Computed values

Calculations on the Fe(Ru) defect in YRu4P2 (space group #136) (sublattice concentration 1/16) with SevenNet-l3i5 (machine-learned potential) yield an energy of substitution of 0.10 eV.
With DD-PBE0, we obtain for the neutral V(S) defect (site 3 of 4) in CdZn3S4 (space group #8) (32-atom supercell) a theoretical largest spacing between adjacent energy levels near the Fermi level of 2.518 eV and a theoretical energy separation between the highest filled and lowest empty states of 2.518 eV. Experimentally, Cd0.25Zn0.75S (alloy, P63mc) has a band gap of 3.2 eV (film, optical absorption).
Calculations on the (10-10) surface plane of cesium dibromoiodate(I) (space group #166) (3.7 Å thick) with SevenNet-l3i5 (machine-learned potential) (remark: doubtful: a label or description may not fit the structure that was computed) yield a surface formation energy of 0.03 J/m^2.
Calculations on TiIr2Al8 (space group Immm) with r2SCAN+SOC (remark: doubtful: it includes the strain energy of another functional's geometry) yield an enthalpy of formation of -0.65 eV per atom.
With r2SCAN+D3(BJ), we obtain for the neutral Ga(Se) defect (site 2 of 3) in Ga2SeS (space group #8) (36-atom supercell) an average outward movement of the atoms coordinating the defect site of 0.091 Å and a max. displacement of host atoms of 0.199 Å.
With r2SCAN meta-GGA, we obtain for MgCo2B2(100) surface (space group #139) (5.1 Å thick) a theoretical bandgap energy of 0.00 eV.
Calculations on Ca2CdAsSb (space group #36) with PET-OMAD-S (machine-learned potential) yield a volume of 26.9 Å^3/atom.
Calculations on Cs2Rb2KNaAs2 (space group P3m1) with MS1 (remark: doubtful: it includes the strain energy of another functional's geometry) yield a Rb4KNaAs2–Cs4KNaAs2 mixing energy (P-6m2 endmembers as reference) of 5.575 meV per atom.
Calculations on Sb substituting for Te in Ba2Ag2SeTeF2 (space group P4mm) (1 in 4) with HLE16 yield a maximum site-projected spin moment of 0.279 Bohr magnetons.
Calculations on the Pb(In) defect (site 2 of 2) in La9In3N2 (space group #164) (sublattice concentration 1/6) with r2SCAN meta-GGA yield a density of electronic states g(E) within roughly 0.4 eV on either side of the Fermi level of 0.835 states/eV per atom.
Calculations on the C(N) defect in Ti4N (space group #65) (sublattice concentration 1/6) with HSE06 hybrid DFT yield a density of electronic states g(E) within roughly 0.4 eV on either side of the Fermi level of 0.428 states/eV per atom.
Calculations on the P(Sb) defect (site 4 of 6) in Ga2Al2AsSb3 (space group #8) (sublattice concentration 1/18) with HSE06 hybrid DFT yield a theoretical largest spacing between adjacent energy levels near the Fermi level of 0.405 eV and a theoretical energy separation between the highest filled and lowest empty states of 0.405 eV.
With DFT-LDA, we obtain for CaMgZn2Se4 (space group #38) an electron effective mass m* of 0.16 m₀.
With HSE06 hybrid DFT, we obtain for U2SiGeO8 (space group I-4) a maximum site-projected spin moment of 1.701 Bohr magnetons.
With HSE06 hybrid DFT, we obtain for the neutral V(O) defect (site 2 of 10) in hilgardite-1A (Ca2H2B5O10Cl) (space group #1) (40-atom supercell) a theoretical largest spacing between adjacent energy levels near the Fermi level of 5.202 eV and a theoretical energy separation between the highest filled and lowest empty states of 5.202 eV.
Calculations on Ag6InSb (space group P-6m2) with r2SCAN meta-GGA yield a density of electronic states g(E) within roughly 0.4 eV on either side of the Fermi level of 0.279 states/eV per atom.
Calculations on the neutral V(Te) defect (site 1 of 3) in Sc5SiTe5 (space group #2) (33 atoms per supercell, pure elements as reference) with DFT (PBEsol) yield an energy of formation of 3.08 eV.
With DFT (PBEsol), we obtain for Rh3Ni4 (space group I4/mmm) an enthalpy of formation of 0.06 eV per atom.
With DFT (PBEsol), we obtain for VRh3(311) surface (space group #221) (4.5 Å thick) a vacuum work function of 4.75 eV.
With PET-OMat-S (machine-learned potential), we obtain for HfTi3Mn2 (space group #123) a GH of 36.58 GPa, a Young's modulus E in the Hill approximation of 99.93 GPa, an elastic constant C11 of 231.1 GPa, an elastic constant C12 of 83.32 GPa, an elastic constant C13 of 83.36 GPa and an elastic constant C33 of 168.9 GPa.
With HSE06 hybrid DFT, we obtain for the (100) surface of PtAuCuIn (space group I-4m2) (8.0 Å film) a vacuum work function of 4.31 eV.
With HLE17, we obtain for VPd2(100) surface (space group #71) (6.7 Å thick) a density of electronic states g(E) within roughly 0.2 eV on either side of the Fermi level of 0.814 states/eV per atom, a spin polarization around the Fermi energy of 51.39 % and a maximum site-projected spin moment of 2.717 Bohr magnetons.
With HSE06 hybrid DFT, we obtain for HfWN(11-20) surface (space group #156) (7.8 Å thick) (remark: doubtful: it includes the strain energy of another functional's geometry) a surface formation energy of 2.48 J/m^2.
Calculations on NiAu5Cu6(010) surface (space group #65) (5.8 Å thick) with HISS yield a theoretical bandgap energy of 0.00 eV.
Calculations on MoWB4 (space group #8) with PBEsol+DMFT yield a maximum long-time d-shell magnetic moment in the paramagnetic phase of 0.073 Bohr magnetons, a maximum instantaneous local moment of a d shell of 1.722 Bohr magnetons and a quasiparticle mass enhancement of 1.041.
With DFT (PBEsol), we obtain for the neutral V(Ta) defect in Ti3TaWC5 (space group #160) (40-atom supercell) a density of electronic states g(E) within roughly 0.4 eV on either side of the Fermi level of 0.286 states/eV per atom.
With DFT (PBEsol), we obtain for the neutral V(Al) defect (site 2 of 2) in Lu3AlO6 (space group #148) (40 atoms per supercell, pure elements as reference) an energy of formation of 12.11 eV.
Calculations on the (100) surface of YRh2Ga2 (space group P4/nmm) (6.3 Å film) with PET-OMAD-S (machine-learned potential) yield a surface formation energy of 1.47 J/m^2.
With r2SCAN meta-GGA, we obtain for the Al(B) defect in SrCu2B2O6 (space group #140) (sublattice concentration 1/8) (remark: not the ground state; doubtful: two programs disagree under PBEsol) a M_tot per cell of 8 Bohr magnetons.
Calculations on the neutral V(Bi) defect (8-fold site) in SrMnBi2 (space group #5) (32 atoms per supercell, pure elements as reference) with MACE-MPA-0 (machine-learned potential) yield an energy of formation of 0.72 eV.
With DFT-LDA, we obtain for LaScP2 (space group #166) a density of electronic states g(E) within roughly 0.2 eV on either side of the Fermi level of 0.149 states/eV per atom.
Calculations on tungsten digermanide(101) surface (space group #139) (6.1 Å thick) with DFT (PBEsol) yield a vacuum work function of 4.84 eV.